{"formula": "Mg3Y2CuAu", "sg": "Amm2", "xc": "HISS+SOC", "V/N [Å^3/atom]": 23.4}
{"formula": "Li2BaCd2Ge2", "sg": "C2/m", "xc": "PET-OMat-S (machine-learned potential)", "V/N [Å^3/atom]": 23.4}
{"formula": "CeOBiS2", "sg": "P4/nmm", "xc": "PBEsol", "V/N [Å^3/atom]": 21.0}
{"formula": "Hf2ZrTiN4", "sg": "R-3m", "xc": "r2SCAN+rVV10", "V/N [Å^3/atom]": 11.2}
{"formula": "alpha-zirconium nitride iodide", "xc": "PET-MAD-S 1.6+D3(BJ) (machine-learned potential)", "V/N [Å^3/atom]": 24.1}
{"formula": "niobia (Nb2O5)", "sg": "C2/m", "xc": "r²SCAN", "V/N [Å^3/atom]": 17.2, "lab value": "Nb2O5 (C2/c): volume = 11.91 Å³/atom (diffraction)"}
{"formula": "Ti3In", "sg": "P4/mmm", "xc": "r²SCAN", "V/N [Å^3/atom]": 18.1}
{"formula": "VWIrRh5", "sg": "Amm2", "xc": "HSE06", "V/N [Å^3/atom]": 13.6}
{"formula": "Y8Ir6CuAu", "sg": "I4/mmm", "xc": "PBEsol", "V/N [Å^3/atom]": 19.9}
{"formula": "HgTl2PbBr4", "sg": "C2/m", "xc": "MS0", "V/N [Å^3/atom]": 35.2}
{"formula": "SrGaN", "sg": "P4/nmm", "xc": "PBEsol", "V/N [Å^3/atom]": 18.2}
{"formula": "Mn9Fe3Co2Ge2", "sg": "Pm", "xc": "r²SCAN", "remark": "doubtful", "V/N [Å^3/atom]": 12.2}
{"formula": "Ta3NbRh12", "sg": "Im-3m", "xc": "PBEsol", "V/N [Å^3/atom]": 14.2}
{"formula": "Al4SeS3Cl4", "sg": "P3m1", "xc": "PET-MAD-S 1.6+D3(BJ) (machine-learned potential)", "V/N [Å^3/atom]": 23.7}
{"formula": "scandium sesquisulfide (Sc2S3)", "sg": "Fddd", "xc": "GAM", "V/N [Å^3/atom]": 21.9}
{"formula": "Ge11C", "sg": "C2", "xc": "r²SCAN", "V/N [Å^3/atom]": 19.2}
{"formula": "CdBe2Se2S", "sg": "Cc", "xc": "HSE06", "V/N [Å^3/atom]": 19.2}
{"formula": "Zr2Si2TeS", "sg": "P4mm", "xc": "OFR2", "V/N [Å^3/atom]": 19.3}
{"formula": "strontium zinc oxide (SrZnO2)", "sg": "Cmcm", "xc": "PBEsol", "V/N [Å^3/atom]": 13.6, "lab value": "SrZnO2 (Pnma): volume = 13.90 Å³/atom (diffraction)"}
{"formula": "WMo2O8", "sg": "P-3m1", "xc": "rev-vdW-DF2", "V/N [Å^3/atom]": 15.6}
{"formula": "Mg2MnI6", "sg": "P-31m", "xc": "SCAN+rVV10", "V/N [Å^3/atom]": 34.1}
{"formula": "Ca3Sb2P", "sg": "P63", "xc": "PET-OMat-S (machine-learned potential)", "V/N [Å^3/atom]": 30.1}
{"formula": "RuRh2Pt6", "sg": "C2/m", "xc": "r2SCAN-L", "V/N [Å^3/atom]": 15.1}
{"formula": "CePtSi", "sg": "I41md", "xc": "r²SCAN", "V/N [Å^3/atom]": 20.7}